Simulation summary

AgBaP (space group P63/mmc) / GGA-PBEsol (remark: without LO-TO splitting) / highest phonon wavenumber at q = 0 (without LO–TO splitting): 230 cm⁻¹
B19 PdTi (space group Pmma), under +1.12% shear between [001] and [100] / OFR2 / calculated E_gap: 0.00 eV
Mo3TaN4 (space group P-3m1) / r²SCAN+SOC / electronic DOS in a window of about ±0.2 eV centered on the Fermi energy: 0.347 states/eV per atom
half-Heusler titanium cobalt antimonide (space group F-43m), uniaxial [110] strain of -1% / GGA-PBEsol / lowest optical phonon frequency at Γ (imaginary shown as negative): 237.4 cm⁻¹ / mean phonon thermal conductivity κ_ph at a temperature of 300 K: 25.18 W/m-K / directionally averaged lattice thermal conductivity at 300 K without isotope scattering: 25.78 W/m-K; vs measured: unstrained TiCoSb (F-43m): thermal conductivity = 12 W/(m K) (300 K)
ordered In0.5Al0.5As0.25P0.75 (space group P-4m2) / r²SCAN / ρ: 3.974 g/cm³ / average nearest-neighbor distance: 2.457 Å / lattice parameter a: 4.052 Å / unit cell dimension c: 11.49 Å / ⟨d_NN⟩ (P site, 4-fold coordination): 2.492 Å
ScAuCs2H6 (space group Cm) / DD-RSH-CAM / calculated E_gap: 4.73 eV
SnGe (space group P3m1), +0.75% biaxial strain in the (11-20) plane / MACE-MPA-0+D3(BJ) (machine-learned potential) / volume: 28.2 Å3/atom
TaLuP2 (space group P63/mmc) / GGA-PBEsol / electronic DOS in a window of about ±0.2 eV centered on the Fermi energy: 0.066 states/eV per atom / G_VRH: 85.12 GPa / E_Hill: 213.7 GPa / elastic stiffness coefficient c11: 242.1 GPa / elastic stiffness coefficient c12: 104.4 GPa / elastic stiffness coefficient c13: 96.92 GPa